Simulation summary

GGA-PBEsol gives Ni3FeY4 (I4/mmm) a lowest q = 0 optical phonon frequency ν_opt (minus sign if imaginary) of 54.76 1/cm. GGA-PBEsol gives Ni2AuAgIn4 (P2/m) a formation enthalpy of -0.10 eV atom⁻¹. GGA-PBEsol predicts that CsClF2 (P63/mmc) (remark: without LO-TO splitting) has a highest optical phonon frequency at Γ of 573 1/cm. PET-OMAD-S (machine-learned potential) gives chalcopyrite CdGeP2 (I-42d) ((110) plane strained biaxially by +0.8%) an average volume per atom of 22.3 Å³/atom. Experimentally, unstrained CdGeP2 (I-42d) has a volume of 22.15 Å³/atom (diffraction). OFR2 gives ZnNiRhTa (I-4m2) (remark: doubtful: the average over energy may be far from the value at the Fermi level itself, and can even change the other way) a DOS within ~0.2 eV of EF of 0.576 states/eV per atom and an average electron speed at the Fermi level of 1.609 10⁵ m/s. SOGGA11 predicts that CrP (I41md) has a DOS within ~0.2 eV of EF of 1.085 states/eV per atom and an average electron speed at the Fermi level of 2.015 10⁵ m/s. r2SCAN meta-GGA predicts that Al3B2As5 (Imm2) has a mh* (harmonic average over directions) of 0.228 m_0. PET-MAD-S 1.6 (machine-learned potential) predicts that LuAgTeSe (P2/m) (remark: without LO-TO splitting) has a highest optical phonon frequency at Γ of 161 1/cm.